C20H14N2S6 (P21/c): calculated and measured properties

### Volume
| source | value | notes |
|---|---|---|
| lab | 12.11 Å³/atom | 271 K, diffraction |
| PET-MAD-S 1.6+D3(BJ) (machine-learned potential) | 11.53 Å³/atom | calculated |
| r2SCAN+D3(BJ) | 11.59 Å³/atom | calculated |
| r2SCAN+D3(BJ)-ATM | 11.74 Å³/atom | calculated |
| HSE06+D3(BJ) | 11.6 Å³/atom | calculated |
| rVV10 | 11.59 Å³/atom | calculated |